DFT results

## hexagonal CdS
HSE06@PBE results
calculated band-gap energy: 2.11 eV
measured: band gap = 2.42 eV

## (100)-oriented AuGa surface (#62), 6.2 Å film
DFT-LDA results
work function: 4.65 eV